Simulation summary

Calculations on LuPo (R-3m, #166) with DFT-PBEsol yield a crystallographic density D_x of 10.94 g/cc, an average nearest-neighbour interatomic distance of 3.101 Å, an a of 4.092 Å, a lattice parameter c of 12.06 Å and an avg. NN distance at the Lu site (6 neighbors) of 3.101 Å. With MGGAC, we obtain for Ga₂Mn₂Si (P-3m1, #164) a computed band gap E_g of 0.00 eV. Calculations on HgIn4As4Te (R3m) with MACE-MPA-0+D3(BJ) (machine-learned potential) (remark: without LO-TO splitting) yield a highest-frequency Γ mode without LO–TO splitting of 219 cm⁻¹. Calculations on Fe₂Na₂OSe₂ (I4/mmm, #139) (up-down-up-down spin configuration) with GAM yield a total magnetic moment per atom of 0.00 μB/atom. Calculations on In₂CuNaSe₄ (Aem2, #39) with DFT-HSE06 yield an optical absorption threshold at 10 per micron of 2.086 eV, a reflectivity at 589 nm of 25.65 %, a refractive index at a wavelength of 589 nm of 2.964, an Im(ñ) at 589 nm of 0.484, a refractive index at a wavelength of 193 nm of 2.059 and an Im(ñ) at 193 nm of 1.465. Calculations on Na2Li2TiS2O2 (C2/m) with DFT-PBEsol (remark: doubtful: the gap is so narrow that the bands may be crossed or inverted) yield a computed band gap E_g of 0.07 eV. With r2SCAN+SOC, we obtain for InSr₂ (P-62m, #189) a ΔH_f of -0.41 eV per atom. With v2-sregTM, we obtain for YPd2 (Fd-3m) a near-Fermi-level density of states (DOS, window half-width ≈ 0.2 eV) of 0.499 states/eV per atom. With DFT-r2SCAN, we obtain for MnCd₂PN₄ (Fmm2, #42) a polycrystalline shear wave velocity of 3.306 km/s and a Debye temperature Θ_D from the average sound velocity of 475.0 K. With DFT-r2SCAN, we obtain for HgCd₃S₂Te₂ (R3m, #160) a polycrystalline Poisson's ratio ν (Hill average) of 0.361, a longitudinal wave velocity of the polycrystalline aggregate of 3.372 km/s, a polycrystalline shear wave velocity of 1.574 km/s and a Debye temperature Θ_D from the average sound velocity of 169.4 K. Calculations on RuTa₂ (P-3m1, #164) with DFT-HSE06 yield a cell volume per atom of 16.2 Å³ per atom. Calculations on Sn₃Hf₂S₆Se₄ (P3m1, #156) (under an applied pressure of 1 GPa) with r2SCAN+D3(BJ) yield a cell volume per atom of 23.1 Å³ per atom. Calculations on In₆NiCuPd₄ (I4/mmm, #139) with HSEsol yield a computed band gap E_g of 0.00 eV. With DFT-PBEsol, we obtain for AlB3N4 (Amm2) a cell volume per atom of 7.3 Å³ per atom. With DFT-PBEsol, we obtain for Al₂Cu₂NiPtTa₂ (P-4m2, #115) an elastic tensor component C33 of 231.8 GPa, an elastic tensor component C44 of 75.52 GPa, a polycrystalline Poisson's ratio ν (Hill average) of 0.391, a longitudinal wave velocity of the polycrystalline aggregate of 4.708 km/s, a polycrystalline shear wave velocity of 1.996 km/s and a Debye temperature Θ_D from the average sound velocity of 278.3 K. With QSGW, we obtain for Ag2HfSeO6 (Fm-3m) (on the lattice of Ag2HfTeO6) a computed E_g^dir of 3.284 eV. Calculations on ZnPt₂CaSi (P4/nmm, #129) with DFT-r2SCAN yield a cell volume per atom of 17.8 Å³ per atom. With DFT-r2SCAN, we obtain for Cu2B2S2TeSe (C2) a ΔH_f of -0.20 eV per atom. With GFN1-xTB (tight binding), we obtain for CuPt-ordered GaP₀.₅As₀.₅ (under an applied pressure of 1.5 GPa) (remark: without LO-TO splitting) a highest-frequency Γ mode without LO–TO splitting of 315 cm⁻¹. With r2SCAN+SOC, we obtain for BiScBa₂N₆ (P4/mmm, #123) a near-Fermi-level density of states (DOS, window half-width ≈ 0.2 eV) of 1.049 states/eV per atom. With vdW-DF-C09, we obtain for Pt3SSe5 (Cm) a near-Fermi-level density of states (DOS, window half-width ≈ 0.2 eV) of 0.104 states/eV per atom. With DFT-PBEsol, we obtain for monoclinic CdSiO₃ (under uniaxial strain of +2% in the [010] direction) a cell volume per atom of 12.8 Å³ per atom. Experiment gives unstrained CdSiO3 (P21/c) a volume of 12.62 Å³/atom (293 K, diffraction). Calculations on SiO2 (I41/amd) with SevenNet-l3i5+D3(BJ) (machine-learned potential) yield a ΔH_f of -2.63 eV per atom. In experiments on SiO2 (phase not stated), the formation enthalpy is -910 kJ/mol, or -3.14 eV/atom (298 K). Calculations on BiZrBa₂O₆ (P2₁/c, #14) with SevenNet-l3i5 (machine-learned potential) (remark: doubtful) yield a cell volume per atom of 16.3 Å³ per atom.